Simulation summary

* ordered GeS0.25Se0.25Te0.5 (No. 6), point defect Te_Se[0], supercell size: 32 atoms, reference: pure elements: rVV10 formation energy 0.3 eV
* AgCuAl (I4mm, No. 107), (100) slab, slab thickness = 14.2 Å: r2SCAN (remark: doubtful) density of states within about 0.2 eV of the Fermi level 0.287 states/eV per atom
* InAl<sub>2</sub>P<sub>3</sub> (Imm2, No. 44), (010) slab, slab thickness = 5.9 Å: PBE (remark: doubtful: it includes the strain energy of another functional's geometry) surface energy 0.9 J/m2
* Pb<sub>2</sub>Sn<sub>4</sub>S<sub>3</sub>Se<sub>3</sub> (Pm, No. 6), substitutional Bi on the Se site (Bi<sub>Se</sub>) (site 1 of 3), on 1 of 6 sublattice sites: r²SCAN+rVV10 substitution energy 1.8 eV
* NiIrGe (P4/nmm): PBE calculated band gap 0.0 eV
* Ti<sub>2</sub>S<sub>3</sub>Se (Cm, No. 8): PBE+D3(BJ) calculated band gap 0.0 eV
* γ-GaSe (R3m), sheet, 2 layers: HSE06@PBE calculated smallest direct gap 2.256 eV [observed: GaSe (R3m): band gap 2.3 eV (film, doped, 3 layers, 77 K, Scanning tunnelling spectroscopy)]
* In<sub>6</sub>AlGaP<sub>2</sub>Sb<sub>6</sub> (Imm2, No. 44): r2SCAN volume 31 Å³/atom
* CoFe (Pm-3m, No. 221), (110) slab, slab thickness = 11.9 Å: PBEsol mean distance to the nearest neighbour 2.390 Å, distance between the film's outermost nuclei 9.964 Å, shortest distance between two atoms 2.324 Å
* Ni3IrSi4 (Pm), neutral Ir-on-Ni antisite (site 3 of 3), 32-atom cell, from the pure elements: PBE (remark: doubtful: it includes the strain energy of another functional's geometry) formation energy -0.3 eV
* RuPdSi<sub>2</sub> (P2<sub>1</sub>, No. 4), (001) slab, slab thickness = 4.7 Å: PBE (remark: doubtful: it includes the strain energy of another functional's geometry) surface energy 1.1 J/m2
* low cristobalite (silica), (001) slab, slab thickness = 7.1 Å: PBE electron affinity 4.6 eV [observed: SiO2 (phase not stated): electron affinity 0.9 eV]